When AlB₃N₃P (No. 25) is calculated with PBE+D3(BJ), the lattice parameter a is 2.796 angstrom, the b-axis lattice constant is 6.553 angstrom, the c-axis lattice parameter is 5.009 angstrom, the volumetric mass density is 2.395 g/cc, the mean nearest-neighbor separation is 1.549 angstrom and the minimum first-shell distance around N is 1.435 angstrom.

We ran PBE on SrZrNi10 (P6/mmm) and found that its lattice parameter a is 4.871 angstrom, its c-axis lattice parameter is 7.954 angstrom, its volumetric mass density is 7.779 g/cc and its mean nearest-neighbor separation is 2.483 angstrom.

When PbRb₂O₃ (No. 36) ((001) in-plane biaxial strain of -3%, no out-of-plane cell relaxation) is calculated with PBE, the mean nearest-neighbor separation is 2.332 angstrom, the minimum first-shell distance around O is 2.039 angstrom and the maximum distance from O to its first-shell neighbors is 2.219 angstrom.

We ran r2SCAN on SnTaS4 (P3m1) and found that its density of states within about 0.2 eV of the Fermi energy is 0.322 states/eV per atom.

We ran MACE-MPA-0 (machine-learned potential) on TaNbCo6 (P4/mmm) and found that its formation energy per atom is -0.20 eV per atom.

When Ca2N (R-3m) (at 4.5 GPa) is calculated with PET-OMAD-S (machine-learned potential), the volume per atom is 21.0 Å³/atom. When Ca2N (R-3m) at ambient pressure is measured, the volume is 24.02 Å³/atom (298 K, diffraction).

When Ti₂LuCsO₆ (No. 38) (external pressure of 1.5 GPa) is calculated with revTPSS, the mh* (harmonic average over directions) is 1.339 m0.

We ran PET-OMat-S (machine-learned potential) on Pt₃NiGeSi₃ (No. 6) (under biaxial strain of -3.6% in the (010) plane) and found that its E(ε) − E(0) is 23.03 meV per atom and its average in-plane stress (σxx + σyy)/2 (tensile > 0) is -7.119 GPa.

We ran HSE03 on SnFe₂PbO₆ (No. 146) and found that its calculated band gap Eg is 2.03 eV.

When ordered Hf₀.₅Zr₀.₅SnS₄ (No. 6) ((001) in-plane biaxial strain of +2%, no out-of-plane cell relaxation) is calculated with PBE+D3(BJ), the mean nearest-neighbor separation is 2.557 angstrom, the minimum first-shell distance around S is 2.509 angstrom and the maximum distance from S to its first-shell neighbors is 2.658 angstrom.

When Li₈GeO₆ (No. 185) (+1% strain applied along the [11̄00] axis) is calculated with PET-OMat-S (machine-learned potential), the volume per atom is 9.6 Å³/atom. Experiment gives unstrained Li8GeO6 (P63cm) a volume of 9.37 Å³/atom (diffraction).

When TiSiC2 (P3m1) (+2.4% biaxial strain in the (0001) plane) is calculated with PBE, the out-of-plane strain normal to (0001) is -1.349 %.

When zirconium(IV) telluride (No. 164) is calculated with PBE+D3(BJ), the lattice parameter a is 3.878 angstrom, the c-axis lattice parameter is 6.543 angstrom, the volumetric mass density is 6.751 g/cc, the mean nearest-neighbor separation is 2.887 angstrom and the shortest interatomic distance involving Zr is 2.887 angstrom. Experiment gives it a = 3.95 Å (CdI2 type) and a density of 6.38 g/cm³.

When Zr₃N₂O₃ (No. 36) (under biaxial strain of -0.75% in the (001) plane) is calculated with r2SCAN, the volume per atom is 14.3 Å³/atom.

We ran r²SCAN+rVV10 on MoTiS₂Se₂ (No. 156) (remark: doubtful) and found that its density of states within about 0.2 eV of the Fermi energy is 0.180 states/eV per atom.

We ran PBE on Na6ZnSn2 (C2/m) and found that its formation energy per atom is -0.16 eV per atom.

When TaTiSi₄ (No. 51) is calculated with PBE (remark: doubtful: it includes the strain energy of another functional's geometry), the formation energy per atom is -0.40 eV per atom.

We ran PET-OMat-S (machine-learned potential) on Ni₂IrGeSi₂ (No. 6) and found that its volume per atom is 13.0 Å³/atom.

When cristobalite-type boron orthophosphate (No. 82) is calculated with PBE, the compression modulus is 58 GPa. Experiment gives BPO4 (I-4) a bulk modulus of 56 GPa (powder, high-pressure X-ray diffraction).

When Sr2WO4 (I4/mmm) (at 6 GPa) is calculated with revPBE, the density of states within about 0.2 eV of the Fermi energy is 0.308 states/eV per atom.

We ran PBEsol on ZrCrN₂Cl (No. 22) and found that its formation energy per atom is -0.76 eV per atom.

When Heusler Ni₂MnSi is calculated with PBE, the density of states within about 0.2 eV of the Fermi energy is 0.650 states/eV per atom, the Fermi-surface average of vF is 4.218 10⁵ m/s, the spin polarization near EF is -29.10 % and the largest on-site spin moment is 3.667 μ_B.

We ran PBEsol on Ir₄YSrC₄ (No. 22) (external pressure of 2 GPa) and found that its maximum distance from Ir to its first-shell neighbors is 2.185 angstrom and its ΔV/V is -0.934 %.

When VHfO₄ (No. 4) (under biaxial strain of +2% in the (010) plane) is calculated with PBE (remark: doubtful), the E(ε) − E(0) is 5.789 meV per atom.